* B1 cesium hydride: DFT-LDA volume 28.1 Å³ per atom; vs expt.: volume 32.40 Å³/atom (diffraction)
* hcp magnesium metal: PBE+D3 volume 22.0 Å³ per atom; vs expt.: volume 23.79 Å³/atom (diffraction)
* 3C-germanium carbide: PET-OMAD-S (machine-learned potential) volume 11.9 Å³ per atom
* rocksalt tin antimonide: PW91 volume 30.1 Å³ per atom; vs expt.: volume 28.79 Å³/atom (diffraction)
* tetragonal ordered Sn0.5Si0.5C (space group #115): PET-OMAD-S (machine-learned potential) volume 12.9 Å³ per atom
* trigonal ordered ZnS0.5Te0.5 (space group #156), P = 2 GPa: DFT-LDA volume 22.0 Å³ per atom
* CaCd (space group R-3m): PET-OMAD-S (machine-learned potential) volume 26.7 Å³ per atom
* rocksalt lanthanum monosulfide (space group #225), biaxial ε∥ = -2%, (001) plane: DFT (PBEsol) volume 23.6 Å³ per atom; vs expt.: unstrained LaS (Fm-3m): volume 24.24 Å³/atom (diffraction)
* Na2O (space group Fm-3m), -2% uniaxial strain along [001]: PET-OMAD-S (machine-learned potential) volume 14.0 Å³ per atom; vs expt.: unstrained Na2O (Fm-3m): volume 14.25 Å³/atom (diffraction)
* cubic TiSc3N4 (space group #221): DFT (PBEsol) volume 10.6 Å³ per atom
* rocksalt lithium chloride, biaxial ε∥ = +1.5%, (110) plane: DFT-LDA volume 15.7 Å³ per atom; vs expt.: unstrained LiCl (Fm-3m): volume 17.00 Å³/atom (diffraction)
* hexagonal diamond silicon: r2SCAN meta-GGA volume 20.1 Å³ per atom; vs expt.: Si (Fd-3m): volume 20.02 Å³/atom (diffraction)